{"formula": "RbCoCl3 (rubidium cobalt trichloride)", "sg": "P4/mmm", "xc": "r2SCAN+rVV10", "site magnetic moment (max.) [μB]": 2.50, "Js [T]": 0.00, "min(E_non-FM) − EFM [meV per magnetic atom]": -174, "measured": "RbCoCl3 (P63/mmc): ordered moment 3.19 μB (for Co, give or take 0.14, the moment's component along c, at 1.5 K, by neutron diffraction, on a powder)"}
{"formula": "In2Ca3As4", "sg": "Pnnm", "case": "gap: G0W0, wavelength: 589, thickness: 500", "xc": "r2SCAN with independent particles and G0W0's gap", "polarization-dependent absorption edge shift [eV]": 0.22, "α at λ = 589 nm [per μm]": 4.53, "maximum theoretical power conversion efficiency (PCE) of a solar absorber layer 500 nm thick [%]": 28.3, "ε∞ (IPA)": 9.77}
{"formula": "SrP2O6 (strontium metaphosphate)", "sg": "C2", "case": "compare: structure", "xc": "PBEsol", "GGA-PBEsol atomic volume [Å³/atom]": 14.10, "E_f (PBEsol) [eV per atom]": -2.560, "measured": "SrP2O6 (phase not stated): formation enthalpy -587.5 kcal/mol (derived from vapour pressure data, Knudsen effusion); SrP2O6 (P21/c): volume 13.76 Å³/atom (diffraction)"}
{"formula": "BeTa2B6", "sg": "P6/mmm", "xc": "PBE", "ρ [g/cm³]": 9.28, "energy relative to competing phases [meV/atom]": 59, "cohesive energy [eV per atom]": 6.77, "D(EF) [per eV per atom]": 0.18}
{"formula": "Ba3NiTa2O9 (barium nickel tantalate)", "sg": "P-3m1", "xc": "PBE", "heat of formation [eV per atom]": -2.7}
{"formula": "SrBC2Cl", "sg": "P1", "xc": "r²SCAN", "modulus of rigidity [GPa]": 41, "elastic modulus (E) [GPa]": 97}
{"formula": "Ga2Pt4Li", "sg": "P4_2/mnm", "xc": "r²SCAN", "ρ [g/cm³]": 13.16, "cohesive energy [eV per atom]": 4.85, "D(EF) [per eV per atom]": 0.26}
{"formula": "La3Sr2As4", "sg": "P6_3/mcm", "xc": "the learned potential PET-MAD, at its own relaxed structure and not DFT's", "volume V after geometry optimisation with a machine-learned force field [Å³/atom]": 29.00, "MLFF-predicted E_form after MLFF relaxation [eV per atom]": -1.489, "ΔE_MLIP vs. competing phases (all phases MLIP-relaxed) [meV/atom]": 111}
{"formula": "InHg2CuSe4", "sg": "Cm", "xc": "r2SCAN+rVV10", "cell volume per atom [Å³/atom]": 26}
{"formula": "ZnRu4LiP4", "sg": "P4/mmm", "xc": "r²SCAN", "cell volume per atom [Å³/atom]": 15}
{"formula": "MoB", "sg": "I41/amd", "case": "compare: elements", "xc": "RPBE", "volume calculated with the RPBE functional [Å³/atom]": 10.52, "RPBE formation energy [eV per atom]": -0.507, "measured": "volume 10.23 Å³/atom (diffraction), formation enthalpy -103.9 kJ/mol (powder, 298 K)"}
{"formula": "hexagonal antiperovskite Ba3LiN", "xc": "r²SCAN", "ρ [g/cm³]": 3.51, "energy relative to competing phases [meV/atom]": -13, "cohesive energy [eV per atom]": 2.87, "D(EF) [per eV per atom]": 0.71}
{"formula": "RuNiRe2", "sg": "Cmcm", "xc": "r²SCAN", "cell volume per atom [Å³/atom]": 13}
{"formula": "MnPaSi2", "sg": "C2/m", "xc": "r²SCAN", "ρ [g/cm³]": 8.39, "energy relative to competing phases [meV/atom]": 55, "cohesive energy [eV per atom]": 5.22}
{"formula": "LiCsAs2O6", "sg": "P1", "case": "wavelength: 1064", "xc": "crystal optics for second-harmonic generation (r2SCAN's bands, shifted to HSE06's gap)", "Poynting-vector walk-off ρ (optimal PM direction, λ = 1064 nm) [deg]": 1.3, "birefringence at 1064 nm": 0.074, "shortest wavelength generated by phase-matched frequency doubling [nm]": 269}
{"formula": "AlPtLi2", "sg": "F-43m", "xc": "r²SCAN", "modulus of rigidity [GPa]": 41, "elastic modulus (E) [GPa]": 106}
{"formula": "Zr2ON2", "sg": "Ibca", "xc": "r2SCANh", "heat of formation [eV per atom]": -2.4}
{"formula": "BaFe2O4 (barium monoferrite)", "sg": "P-31m", "xc": "r2SCAN+U", "calculated energy gap [eV]": 3.6}
{"formula": "GaLiNa2P2", "sg": "P-4m2", "xc": "a fit to the RPA's screening (on r2SCAN's bands)", "inverse range of the dielectric screening [Å⁻¹]": 1.16}
{"formula": "MoCsBr3", "sg": "C2/c", "xc": "r2SCAN+U", "calculated Eg^dir [eV]": 2.52}
{"formula": "HfMnF6", "sg": "Pmn2_1", "case": "gap: HSE06, wavelength: 589, thickness: 500", "xc": "r2SCAN+U with independent particles and HSE06's gap, where absorption reaches 1 per μm", "remark": "by direct transitions alone, 0.09 eV above the indirect gap", "photon energy at which the absorption coefficient reaches 1 μm⁻¹ [eV]": 7.08}
{"formula": "CrRu2Be", "sg": "Fm-3m", "xc": "r²SCAN", "cell volume per atom [Å³/atom]": 12}
{"formula": "Fe6Ge5", "sg": "C2/m", "xc": "r²SCAN", "cell volume per atom [Å³/atom]": 13}
{"formula": "Ir2Si", "sg": "Pnma", "xc": "r²SCAN", "modulus of rigidity [GPa]": 118, "elastic modulus (E) [GPa]": 312}